Calculated properties

Formula & Space group & Case & Functional & Remark & Result & experimental value \\
\hline
Cd$_3$MnO$_4$ & Pm$\bar{3}$m & -4.5% uniaxial strain along [001] & LDA & doubtful: differences from other cells or methods may come from unequal k-meshes, smearings or other settings & largest local spin magnetic moment μ$_{spin}$ 4.058 μ_B & - \\
K$_2$Co$_3$PdO$_6$ & C2/m & - & PBE+U & - & largest local spin magnetic moment μ$_{spin}$ 2.650 μ_B & - \\
Li$_2$CoGeO$_4$ & P2/m & +1% uniaxial strain along [010] & PBE & - & largest local spin magnetic moment μ$_{spin}$ 2.545 μ_B; strain energy E$_s$ 0.685 meV per atom; tension-positive uniaxial stress 2.583 GPa & - \\
VBi$_4$Al$_7$O$_{18}$ & P2 & - & r²SCAN & - & largest local spin magnetic moment μ$_{spin}$ 1.830 μ_B & - \\
FeLa2BiO6 & R-3 & - & PBE+U & - & largest local spin magnetic moment μ$_{spin}$ 4.337 μ_B & - \\
Sr$_3$Ni$_{10}$O$_{17}$ & C2/m & - & PBE+U & - & largest local spin magnetic moment μ$_{spin}$ 2.020 μ_B & - \\
pauflerite (VSO$_5$) & - & - & PBE+U & - & largest local spin magnetic moment μ$_{spin}$ 1.080 μ_B & - \\
CuFeVO4 & C2221 & - & r²SCAN & - & largest local spin magnetic moment μ$_{spin}$ 3.610 μ_B & - \\
VMoSe$_3$Te & P3m1 & on the lattice of WMoSe3Te & rev-vdW-DF2 & - & largest local spin magnetic moment μ$_{spin}$ 0.770 μ_B & - \\
RbFeSi$_3$O$_8$ & C2 & - & PBE+U & - & largest local spin magnetic moment μ$_{spin}$ 4.270 μ_B & - \\
NbZrTi$_2$O$_8$ & P$\bar{4}$m2 & - & optB88-vdW & - & largest local spin magnetic moment μ$_{spin}$ 0.295 μ_B & - \\
WTi$_3$O$_8$ & C222 & +1.5% biaxial strain in the (010) plane & PW91 & - & largest local spin magnetic moment μ$_{spin}$ 0.322 μ_B & - \\
NbV2MoO6 & R3 & - & PBEsol & doubtful & largest local spin magnetic moment μ$_{spin}$ 1.566 μ_B & - \\
bismuth iron oxide & R3m & - & r²SCAN & - & largest local spin magnetic moment μ$_{spin}$ 3.958 μ_B & BiFeO3 (R3c): ordered moment = 3.9 μB (for Fe, give or take 0.2, including the spin that spreads onto neighbouring oxygen, at 5 K, by inelastic neutron scattering, on a single crystal) \\
TiFeCl6 & - & sheet & PBEsol & - & largest local spin magnetic moment μ$_{spin}$ 3.491 μ_B & - \\
GdNi4Si2 & P42/mnm & - & PBE+U & - & largest local spin magnetic moment μ$_{spin}$ 6.910 μ_B & - \\
KCrF3 & C2/m & -0.8% biaxial strain in the (001) plane & PBE & - & largest local spin magnetic moment μ$_{spin}$ 3.702 μ_B; strain energy E$_s$ 0.734 meV per atom; average in-plane stress (tensile positive) -0.730 GPa & KCrF3 (C2/m): ordered moment = 3.34 μB (for Cr, at 10 K, by neutron diffraction, on a polycrystal) \\
H$_2$PbNi$_2$As$_2$O$_{10}$ & C2/m & on the lattice of H2PbRu2As2O10 & LDA & - & largest local spin magnetic moment μ$_{spin}$ 0.708 μ_B & - \\
MgCoO$_2$ & Pmmm & on the lattice of CdCoO2 & PBE & - & largest local spin magnetic moment μ$_{spin}$ 2.499 μ_B & - \\
CdFeNbO$_5$ & C2/c & - & PBE+U & - & largest local spin magnetic moment μ$_{spin}$ 4.220 μ_B & - \\
LiLaVO$_4$ & P4/nmm & spins ferromagnetic & PBE & - & largest local spin magnetic moment μ$_{spin}$ 0.566 μ_B & - \\
Mg$_2$CoF$_6$ & P$\bar{3}$1c & - & r²SCAN & - & largest local spin magnetic moment μ$_{spin}$ 2.760 μ_B & - \\
Co$_2$Ni$_{11}$In$_9$ & C2/m & - & PBE & - & largest local spin magnetic moment μ$_{spin}$ 0.860 μ_B & - \\
Sc$_5$FeN$_6$ & P$\bar{3}$m1 & - & PBE & - & largest local spin magnetic moment μ$_{spin}$ 0.974 μ_B & - \\